Computed values

crystal & symmetry & case & functional & remark & result & measured \\
\hline
CrSBr & - & sheet, +2.4% uniaxial strain in its plane, at right angles to a shortest lattice vector & PBEsol+U & - & ionization potential 6.49 eV & - \\
YAlN2 & C2/m & - & PET-OMAD-S (machine-learned potential) & - & bulk modulus 130 GPa & - \\
hexagonal Y-Hf-Zr compound YHf2Zr & P-6m2 & at a pressure of 1.5 GPa & PBEsol & - & change in volume -1.691 % & - \\
KLaHf2O6 & P4/mmm & - & PBEsol & - & lowest optical phonon at the zone centre (negative if imaginary) -60.23 cm⁻¹; mean electronic relative permittivity 4.606; long-wavelength refractive index (mean over directions) 2.146; birefringence (extraordinary less ordinary index) -0.037 & - \\
orthorhombic HfZrV2Si2Ge2 & Pmm2 & uniaxially strained by -2.25% along [001], zero transverse strain & PET-OMAD-S (machine-learned potential) & - & energy relative to the unstrained cell 3.979 meV/atom; uniaxial stress, positive in tension -3.694 GPa & - \\
monoclinic cobalt hafnium zirconium silicide (Co4HfZrSi4) & C2/m & +0.75% [001] uniaxial strain & PBE & - & calculated band gap 0.00 eV & - \\
V3Ti2Ge3 & P63/mcm & - & PET-OMat-S (machine-learned potential) & - & bulk modulus 138 GPa & - \\
trigonal indium gallium nitride (InGaN2) & P3m1 & under biaxial strain of -1.5% in the (11-20) plane & GFN1-xTB (tight binding) & - & energy relative to the unstrained cell 3.380 meV/atom; mean in-plane stress, positive in tension -2.424 GPa & - \\
B1 InN & - & - & PBE & doubtful & density of states within about 0.2 eV of the Fermi level 0.015 states/eV per atom & - \\
orthorhombic Er-Ni-Sn compound ErNi5Sn & Pnma & - & PBE & 4f levels left out & calculated gap between filled and empty bands at the mesh's k-points, which can be wider than the band gap (0 if under 0.1 eV) 0.00 eV & - \\
Fe2CoNi & Pmm2 & +1.2% shear strain between [001] and [010] & PBEsol & - & magnetic moment 1.73 μB/atom & - \\
rhombohedral Ni-Pt compound NiPt & R-3m & AFM, alternating (11-20) planes & PBE & - & magnetic moment 0.00 μB/atom & NiPt (disordered, Fm-3m): saturation moment per atom = 0.25 μB (disordered, vibrating sample magnetometer) \\
matlockite-type BaFI & P4/nmm & - & PBEsol & - & electron effective mass 0.46 m_e & - \\
4H-SiC & P63mc & under biaxial strain of -1.6% in the (0001) plane & PET-OMat-S+D3(BJ) (machine-learned potential) & - & volume 10.0 Å³/atom & unstrained SiC (27-layer polytype, R3m): volume = 10.34 Å³/atom (diffraction) \\
SnZn3Zr4O12 & Im-3 & - & HSE06 & - & calculated smallest direct gap 4.788 eV & - \\
wurtzite MgTe & - & - & PBE & - & electron effective mass 0.17 m_e & - \\